According to PBE+D3(BJ), HfZrS4 (space group P2/m) (-1% biaxial strain in the (100) plane) (remark: doubtful) has a static dielectric constant ε_0 of 35. At the vdW-DF level, NiO (space group R-3m) (+5.4% shear strain between [1-100] and [0001]) shows a total magnetic moment per atom of 0.0 μ_B/atom. According to DFT-PBE, Cu3Co3V2 (space group C2/m) (-4.5% uniaxial strain along [001], other dimensions held) has a calculated band gap of 0.0 eV. At the MACE-MPA-0 (machine-learned potential) level, HfZr3Ti2N6 (space group Amm2) (-3% biaxial strain in the (001) plane) shows an energy relative to the unstrained structure of 39.72 meV per atom and a mean in-plane normal stress in the tension-positive convention of -20.11 GPa. According to DFT-PBEsol, TaZr2C2Si (space group P3m1) has a ρ of 8.209 g cm⁻³, an average nearest-neighbor distance of 2.332 Å, a unit-cell edge length a of 3.246 Å, a lattice parameter c of 18.42 Å and an average first-shell bond length around the Zr site of 2.289 Å. According to DFT-PBEsol, Sr2ZrSnO6 (space group I4/m) (+2% biaxial strain in the (110) plane, other dimensions held) has an average nearest-neighbor distance of 2.194 Å, a shortest Sr–X distance (X in the first shell) of 2.653 Å and a distance from Sr to its farthest first-shell neighbor of 2.885 Å. At the DFT-PBE level, a 2D form of Sb4S3Te3 shows an effective mass of electrons of 0.15 mₑ. At the DFT-r2SCAN level, Sn4CuAu3 (space group P2/m) (-0.8% biaxial strain in the (010) plane) shows a distance from Sn to its farthest first-shell neighbor of 2.962 Å and a strain perpendicular to the (010) plane of 0.956 %. According to DFT-r2SCAN, VNbTa2O10 (space group Pm) (+2% biaxial strain in the (100) plane) has an effective mass of electrons of 2.74 mₑ. According to DFT-PBEsol, a 2D form of VHfSe2Te2 (+2% uniaxial strain along a shortest lattice vector) has a calculated band gap of 0.0 eV. According to PET-MAD-S 1.6 (machine-learned potential), BiAlCa4 (space group P4mm) has a bulk modulus B_0 of 29 GPa. At the DFT-HSE06 level, Ba3ZrTi2O9 (space group P4/mmm) (+3% shear strain between [100] and [001]) shows a calculated band gap of 3.2 eV. At the DFT-PBE level, Y2Sc3N5 (space group I4/mmm) (remark: doubtful: it includes the strain energy of another functional's geometry) shows an E_form of -1.8 eV per atom. At the WC level, Ga2NP (space group P3m1) (-1.5% biaxial strain in the (0001) plane) (remark: doubtful: it includes the strain energy of another functional's geometry) shows an energy relative to the unstrained structure of 0.805 meV per atom. At the DFT-PBEsol level, zinc-blende GaP (space group F-43m) shows a polycrystalline Poisson's ratio ν (Hill average) of 0.240, a Vickers hardness (empirical model) of 8.036 GPa, a longitudinal wave velocity of the polycrystalline aggregate of 6.114 km s⁻¹, a speed of sound (shear waves, polycrystal) of 3.576 km s⁻¹ and a Debye temperature Θ_D from the average sound velocity of 434.3 K. Experimentally, it has a Poisson's ratio of 0.244 (isotropic average of measured elastic constants), a Knoop hardness of 8.24 GPa, a longitudinal speed of sound of 6.32 km/s (298 K), a transverse speed of sound of 3.75 km/s and a Debye temperature of 445 K (zincblende). According to DFT-PBE, Tl3AsSe3 (space group R3m) has a unit-cell edge length a of 10.24 Å, a lattice parameter c of 7.272 Å, a ρ of 6.977 g cm⁻³, an average nearest-neighbor distance of 2.756 Å, a shortest Se–X distance (X in the first shell) of 2.430 Å and a distance from Se to its farthest first-shell neighbor of 2.430 Å. Experimentally, Tl3AsSe3 (R3m) has a = 9.87, c = 7.094 Å (single crystal) and a density of 7.83 g/cm³.